Calculated properties

We ran PET-OMat-S (machine-learned potential) on BaRuAs in P4/nmm, No. 129 (+2% biaxial strain parallel to (001)) and found that its volume is 30.4 Å³/atom.
We ran DFT (PBEsol) on Mn2B in I4/mcm and found that its density of states within about 0.2 eV of the Fermi level is 0.802 states/eV per atom.
When CdCN2 in R-3m is calculated with PET-OMAD-S (machine-learned potential), the volume is 13.1 Å³/atom. Experiment gives it a volume of 13.10 Å³/atom (diffraction).
When ordered Zr0.5Ti0.5V5 in C2/m, No. 12 is calculated with hybrid DFT (HSE06), the density of states within about 0.4 eV of the Fermi level is 1.092 states/eV per atom and the highest zone-centre vibration of the computed cell is 294.4 cm⁻¹.
We ran DFT (PBEsol) on BaPtZn in P63/mmc (+2% uniaxial strain along [11-20], other dimensions held) (remark: without LO-TO splitting) and found that its top optical phonon is 170 cm-1.
We ran DFT (r2SCAN) on Zr4AsN2S in P-6m2, No. 187 and found that its volume is 15.4 Å³/atom.
When SbAuNiSn in P3m1, No. 156 is calculated with DFT (PBEsol) (remark: without LO-TO splitting), the top optical phonon is 216 cm-1.
When ordered Cd0.75Zn0.25S in P-43m, No. 215 is calculated with DFT (r2SCAN), the density is 4.629 g/cm³, the mean distance to the nearest neighbour is 2.425 Å, the lattice constant a is 5.753 Å and the mean distance from the S site to its 4 nearest neighbours is 2.494 Å.
We ran DFT (PBEsol) on Ce3Ni2O6 in I4/mmm, No. 139 and found that its volume is 12.3 Å³/atom.
We ran DFT (PBEsol) on NbCr2C2 in R-3m (+1.5% uniaxial strain along [1-100], other dimensions held) and found that its lowest optical phonon at the zone centre (negative if imaginary) is 143.0 cm⁻¹.
When CsRb2Ir3S6 in Cm, No. 8 (+1% biaxial strain parallel to (001)) is calculated with hybrid DFT (HSE06), the longest distance from Ir to its first shell of neighbours is 2.434 Å and the strain normal to the (001) plane is -0.687 %.
When SrCaSn2O6 in Imm2, No. 44 is calculated with DFT (PBEsol), the lowest optical phonon at the zone centre (negative if imaginary) is -43.90 cm⁻¹, the mean electronic relative permittivity is 4.423 and the long-wavelength refractive index (mean over directions) is 2.103.
When GaPS2Se2 in C2 is calculated with PET-OMAD-S+D3(BJ) (machine-learned potential) (remark: doubtful: it relaxed to a cell whose proportions differ from the given one's by over 8%), the bulk modulus is 30 GPa.
We ran r2SCAN+D3(BJ) on ScAlSb2S6 in R3m, No. 160 and found that its density is 3.838 g/cm³, its mean distance to the nearest neighbour is 2.554 Å, its lattice constant a is 3.732 Å, its lattice constant c is 54.65 Å and its mean distance from the Sc site to its 6 nearest neighbours is 2.597 Å.
When Sc2S3 in Pnma is calculated with DFT (PBEsol), the energy of formation is -1.92 eV/atom. Experiment gives Sc2S3 (Fddd) a formation enthalpy of -1171.5 kJ/mol, or -2.4284 eV/atom (298 K).
When Co2AlSi2 in P-3m1, No. 164 is calculated with DFT (r2SCAN), the density of states within about 0.2 eV of the Fermi level is 0.286 states/eV per atom.
When CaWO4 in I41/a (+1.5% shear strain between [001] and [110]) is calculated with DFT (PBEsol) (remark: without LO-TO splitting), the top optical phonon is 906 cm-1. Experiment gives unstrained CaWO4 (scheelite, I41/a) a highest zone-centre phonon of 912 cm⁻¹ (single crystal, Raman, Ag mode).
When SrAg2Zn2 in I4/mmm, No. 139 is calculated with DFT (PBEsol), the bulk modulus is 59 GPa.
When ZrIn2 in Fddd, No. 70 is calculated with hybrid DFT (HSE06), the density of states within about 0.2 eV of the Fermi level is 0.703 states/eV per atom.
We ran DFT (PBEsol) on Gd2B in R-3m, No. 166 and found that its net moment is 5.12 μB/atom.
We ran r2SCAN+D3(BJ) on Ti3S5Se in R3, No. 146 (remark: doubtful: the gap is so narrow that the bands may be crossed or inverted) and found that its calculated smallest direct gap is 0.512 eV.
When Ca2PtP in Amm2 is calculated with SCAN, the density of states within about 0.2 eV of the Fermi level is 0.563 states/eV per atom and the mean Fermi velocity is 3.096 10⁵ m/s.
When Ru3WO8 in Immm is calculated with SevenNet-l3i5 (machine-learned potential), the bulk modulus is 255 GPa.
When HfS2 in Pnma, No. 62 is calculated with DFT (r2SCAN) (remark: without LO-TO splitting), the top optical phonon is 367 cm-1. Experiment gives HfS2 (P-3m1) a highest zone-centre phonon of 336 cm⁻¹ (single crystal, Raman scattering).
We ran DFT (r2SCAN) on Mg5S3SeTe in Imm2 (+2.25% shear strain between [100] and [010]) and found that its static permittivity is 6.7.
We ran vdW-DF2 on HgSnS2 in P4/mmm, No. 123 and found that its volume is 25.8 Å³/atom.
We ran DFT (PBEsol) on NbGe2 in I4/mmm, No. 139 and found that its elastic Debye temperature is 506.7 K.
When YSH in P-6m2 is calculated with DD-r2SCANH, the calculated smallest direct gap is 3.400 eV.
When BaAgP in P6_3/mmc, No. 194 is calculated with PBE0, the calculated band gap is 1.42 eV.
When NbV2S3 in R32, No. 155 is calculated with TM, the volume is 13.9 Å³/atom.
We ran r2SCAN+D3(BJ) on Ga2H2IBr3 in P3m1, No. 156 and found that its density is 5.188 g/cm³, its mean distance to the nearest neighbour is 2.472 Å, its lattice constant a is 3.449 Å, its lattice constant c is 15.79 Å and its mean distance from the Ga site to its 3 nearest neighbours is 2.029 Å.
We ran TASK on MgGa2SnN4 in Pmm2, No. 25 (remark: doubtful) and found that its hole mass (harmonic mean over directions) is 1.216 m_e.